Calculated properties

At the DFT-LDA level, WMo2 (Fmmm) (+1.5% biaxial strain in the (001) plane) shows a density of states within about 0.2 eV of the Fermi level of 0.570 states/eV per atom and a mean Fermi velocity of 7.334 10⁵ m/s.
According to GGA-PBEsol, Au7 Li1 O4 (#12) has a mean distance from the Au site to its 2 nearest neighbours of 2.028 Å.
According to GGA-PBEsol, Pd4 Se1 (#114) (+1.5% [001] uniaxial strain) has a volume of 15.4 Å³/atom.
At the AM05 level, C1 Ge3 Si3 (#8) (remark: doubtful: it includes the strain energy of another functional's geometry) shows a formation energy of 0.23 eV/atom.
According to WC, L10 TiGa has a density of states within about 0.2 eV of the Fermi level of 0.715 states/eV per atom, a mean Fermi velocity of 4.154 10⁵ m/s, a shear modulus (Hill average) of 72.80 GPa, a Young's modulus (Hill average) of 182.6 GPa, an elastic constant C11 of 209.8 GPa and an elastic constant C12 of 66.37 GPa.
According to GGA-PBEsol, C11b Zr2Pd has a density of states within about 0.2 eV of the Fermi level of 0.674 states/eV per atom, a mean Fermi velocity of 4.258 10⁵ m/s, a shear modulus (Hill average) of 52.10 GPa, a Young's modulus (Hill average) of 138.5 GPa, an elastic constant C11 of 210.3 GPa and an elastic constant C12 of 98.78 GPa.
At the GFN1-xTB (tight binding) level, alpha-titanium shows a shear modulus (Hill average) of 55.90 GPa, a Young's modulus (Hill average) of 149.4 GPa, an elastic constant C11 of 242.6 GPa, an elastic constant C12 of 119.1 GPa, an elastic constant C13 of 106.2 GPa and an elastic constant C33 of 227.6 GPa. As measured, it has a shear modulus of 44 GPa, a Young's modulus of 110 GPa (approximate), a C11 of 162 GPa (hexagonal, single crystal, 298 K), a C12 of 92 GPa (hcp, single crystal, 298 K), a C13 of 69 GPa (hcp, single crystal, 298 K) and a C33 of 189.4 GPa (hcp, single crystal, 73 K).
According to DFT-LDA, Co2Si (dicobalt silicide) (#194) (at 6 gigapascals) has a volume of 9.9 Å³/atom. Experimentally, Co2Si (Pnma) at ambient pressure has a volume of 10.89 Å³/atom (diffraction).
At the PBE+D3(BJ) level, Mo1 S2 Te2 W1 (#187) ((0001) plane strained biaxially by +1.5%) shows a lowest optical phonon at the zone centre (negative if imaginary) of 29.69 cm⁻¹.
At the GGA-PBEsol level, Zr3CN (R-3) (-3% biaxial strain in the (0001) plane) shows a theoretical band gap of 0.00 eV.
According to WC, CaCu5-type YCo5 has a density of states within about 0.2 eV of the Fermi level of 1.547 states/eV per atom, a spin polarisation near the Fermi level of -75.71 % and a largest spin moment on one atom of 1.434 μB. In the lab, YCo5 (P6/mmm) shows an ordered moment of 1.48 μB (for Co, 290 K, neutron powder diffraction).
According to vdW-DF-C09, CdZnTe2 (R3m) has a theoretical band gap of 0.72 eV.
At the GGA-PBE level, Cl4 F2 Li3 Sc1 (#139) shows a hole mass (harmonic mean over directions) of 2.681 m_e.
According to GGA-PBEsol, PbTeO3 (lead tellurite) (#11) (-2% [010] uniaxial strain) has a volume of 16.9 Å³/atom. As measured, unstrained PbTeO3 (C2/c) has a volume of 17.79 Å³/atom (diffraction).
At the rev-vdW-DF2 level, Mo1 S1 Te3 W1 (#44) ((010) plane strained biaxially by -3%) shows a theoretical band gap of 0.37 eV.
According to GGA-PBE, FeO (iron(II) oxide) (#225) (remark: doubtful) has a bulk modulus of 188 GPa. In the lab, it shows a bulk modulus of 153 GPa (wustite, isothermal).
According to DFT-LDA, Ag2 F5 Na3 (#71) (-1% [001] uniaxial strain) has a theoretical smallest direct gap of 1.107 eV.
At the GGA-PBE level, Ca2NF (calcium nitride fluoride) (#164) (remark: without LO-TO splitting) shows a highest zone-center phonon of 504 cm-1.
According to GGA-PBE, Ba1 Ge1 Pt1 (#187) (with the lattice vectors of BaPtSb) (remark: doubtful) has a mean Fermi velocity of 3.405 10⁵ m/s.
According to r2SCAN+D3(BJ), In4 S1 Se3 (#156) (shear strain of +6.75% between the [11-20] and [0001] directions) has a theoretical smallest direct gap of 0.904 eV.
According to GGA-PBE, Co1 F1 P1 Sn1 (#123) has a longitudinal speed of sound in a polycrystal of 4.300 km/s, a transverse speed of sound in a polycrystal of 2.320 km/s and an elastic Debye temperature of 296.0 K.
At the GGA-PBEsol level, C2 Ta1 Zr1 (#166) (remark: without LO-TO splitting) shows a highest zone-center phonon of 695 cm-1.
At the HSE06@PBE level, Li2PtF6 (lithium hexafluoroplatinate(IV)) (#136) ((001) plane strained biaxially by +2%) shows a theoretical smallest direct gap of 4.703 eV.
At the r²SCAN level, In1 Na1 Te2 (#140) shows a lowest optical phonon at the zone centre (negative if imaginary) of 34.68 cm⁻¹.